Simulation summary

1. Al$_{3}$NiCo$_{4}$ (No. 99): WC net magnetic moment μ 0.60 Bohr magnetons per atom
2. AuSb$_{3}$O$_{6}$ (No. 10): r²SCAN0 computed electronic band gap 2.01 eV
3. LuAgMo2O8 (P-3m1): HSE06 enthalpy of formation -2.13 eV per atom
4. TiTe$_{3}$ (No. 123): PBEsol density of electronic states g(E) within roughly 0.2 eV on either side of the Fermi level 0.950 states/eV per atom, near-E$_{F}$ spin polarization 62.48 %, highest spin moment of any atom 1.497 Bohr magnetons
5. InAuCu$_{4}$ (No. 12): r2SCAN computed electronic band gap 0.00 eV
6. Zn$_{2}$SbTi$_{3}$O$_{8}$ (No. 166): HSE06 volume per atom 11.5 A^3/atom
7. trigonal BaSi$_{2}$: MS-PBEl volume per atom 25.7 A^3/atom; vs experiment: volume = 25.20 Å³/atom (diffraction)
8. Ir$_{3}$Ti$_{2}$Sc$_{2}$ (No. 166), +3% uniaxial strain along [1-100]: PET-MAD-S 1.6 (machine-learned potential) E$_{strained}$ − E$_{unstrained}$ 7.628 meV/atom, σ$_{uniaxial}$ (tensile > 0) 4.463 GPa
9. Zn$_{5}$Hg$_{2}$S$_{7}$ (No. 119): PBEsol K$_{0}$ 73 GPa
10. SbGaF6 (R-3): r2SCAN (remark: doubtful) hole conductivity effective mass (directional harmonic mean) 2.197 mₑ
11. Fe$_{2}$La$_{2}$O$_{3}$S$_{2}$ (No. 139): r2SCAN volume per atom 16.2 A^3/atom
12. In$_{3}$Co$_{2}$Mn (No. 123): MACE-MPA-0 (machine-learned potential) volume per atom 16.1 A^3/atom
13. Zn$_{3}$Au$_{4}$Ti (No. 65): PBEsol volume per atom 15.6 A^3/atom
14. YB$_{12}$ (No. 225): r2SCAN computed electronic band gap 0.00 eV; vs experiment: band gap = 0 eV (a metal, no gap)
15. CrHfCN (P21/c): AM05 (remark: doubtful: it includes the strain energy of another functional's geometry) ΔE vs. I$\bar{4}$m2 order 2.915 meV/atom
16. HfIr2Cu (P4/mmm): PET-MAD-S 1.6 (machine-learned potential) enthalpy of formation -0.61 eV per atom